When tetragonal Zn₂SSe [P4̄m2, tetragonal] (under +3% of biaxial strain in the (001) plane) is calculated with HSE06@PBE, the calculated largest gap near EF is 2.326 eV and the calculated occupied-unoccupied gap is 2.326 eV.

When β-AlCuO₂ is calculated with DFT (PBE), the calculated largest gap near EF is 0.604 eV and the calculated occupied-unoccupied gap is 0.604 eV.

When a neutral Zn self-interstitial in trigonal ZnCd₅S₂Se₄ [P3m1, trigonal] (36-atom cell) is calculated with PBE0@PBE (remark: doubtful), the calculated largest gap near EF is 1.438 eV and the calculated occupied-unoccupied gap is 1.438 eV.

We ran DFT (PBE) on a neutral O vacancy (site 4 of 4) in Mg7ZnO8 [C2/m] (32-atom cell) and found that its calculated largest gap near EF is 2.537 eV and its calculated occupied-unoccupied gap is 2.537 eV.

Measurements on Mo2S3Se (alloy, P63/mmc) find an optical gap of 1.79 eV (1 layer, photoluminescence). When trigonal Mo₂S₃Se [P3m1, trigonal] is calculated with hybrid DFT (HSE06), the calculated largest gap near EF is 1.230 eV and the calculated occupied-unoccupied gap is 1.230 eV.

When neutral Al on the Ga site in monoclinic Al₂GaInN₄ [Pm, monoclinic] (32-atom cell) is calculated with DFT (PBE), the calculated largest gap near EF is 1.476 eV and the calculated occupied-unoccupied gap is 1.476 eV.

Experimentally, SnCl2 (Pnma) has a band gap of 3.9 eV. We ran PBE0 on cotunnite-type SnCl₂ and found that its calculated largest gap near EF is 4.690 eV and its calculated occupied-unoccupied gap is 4.690 eV.

When undoped Bi2Te1.5S1.5 (alloy, R-3m) is measured, the band gap is 0.2 eV (ARPES at 10-80 K). We ran PBE+D3(BJ) on Se substituting for S (site 1 of 3) in Bi4S3Te3 [Cm] (1 in 9) and found that its calculated largest gap near EF is 0.310 eV and its calculated occupied-unoccupied gap is 0.310 eV.